First-principles data

compound & symmetry & functional & remark & magnetization M [μB per atom] & expt. \\
\hline
fluorite-type TiH$_2$ & - & LAK & - & 0.08 & - \\
half-Heusler TiCoSb & - & revPBE & - & 0.00 & - \\
chalcopyrite CuFeS$_2$ & - & B3LYP & in its own antiferromagnetic order & 0.00 & - \\
B2 TiNi & Pm-3m & vdW-DF2 & - & 0.00 & - \\
Cr1 O2 Pd1 & R$\bar{3}$m, no. 166 & r2SCAN+D3 & in its own antiferromagnetic order & 0.00 & - \\
Eu1 Pd2 Si2 & I4/mmm, no. 139 & RPBE & in its own antiferromagnetic order & 0.00 & - \\
Co2MnSn & Fm-3m & PBE & - & 1.26 & saturation moment per atom 1.258 μB (5 K, SQUID magnetometry) \\
Cr & Im$\bar{3}$m, no. 229 & LDA & - & 0.00 & - \\
B2 HoRh & - & r2SCANh & 4f moments left out & 0.00 & - \\
Al2 Fe1 O4 & Fd$\bar{3}$m, no. 227 & r2SCAN0 & in its own antiferromagnetic order & 0.00 & - \\
C15 ZrZn$_2$ & - & r2SCAN+rVV10 & - & 0.37 & saturation moment per atom 0.0567 μB (cubic Laves C15, extrapolated to zero temperature and zero field) \\
orthorhombic perovskite NaOsO$_3$ & - & SCAN & in its own antiferromagnetic order & 0.00 & - \\
fcc Pd & - & revPBE & - & 0.27 & - \\
Cr5 Ge3 & I4/mcm, no. 140 & SCAN & in its own antiferromagnetic order & 0.00 & - \\
hexagonal CrH & P6$_3$/mmc, no. 194 & OFR2 & - & 0.00 & - \\
hcp Er & - & r2SCAN+D3 & 4f moments left out & 0.59 & saturation moment per atom 9.1 μB (0 K) \\
Ce3Ga3Ge2O10S3 & P-62c & r2SCAN+rVV10 & - & 0.05 & - \\
cubic perovskite KMnF$_3$ & Pm$\bar{3}$m, no. 221 & PBEsol & in its own antiferromagnetic order & 0.00 & - \\
C14 ScMn2 & P63/mmc & MS2 & - & 0.06 & - \\
B20 MnSi & - & revPBE+D3 & - & 0.47 & saturation moment per atom 0.2 μB (magnetization measurement) \\
In1 Ni2 Ti1 & Fm$\bar{3}$m, no. 225 & r2SCAN+D4 & - & 0.00 & - \\
lawrencite (FeCl$_2$) & - & LAK & in its own antiferromagnetic order & 0.00 & saturation moment per atom 1.467 μB (single crystal, in a saturating field, 4.2 K, saturation magnetisation above the metamagnetic transition) \\
Ba2 Ca1 Cu2 O8 Tl2 & I4/mmm, no. 139 & SCAN & in its own antiferromagnetic order & 0.00 & - \\
Heusler Co$_2$FeGe & Fm$\bar{3}$m, no. 225 & r²SCAN & - & 1.50 & saturation moment per atom 1.48 μB (Heusler) \\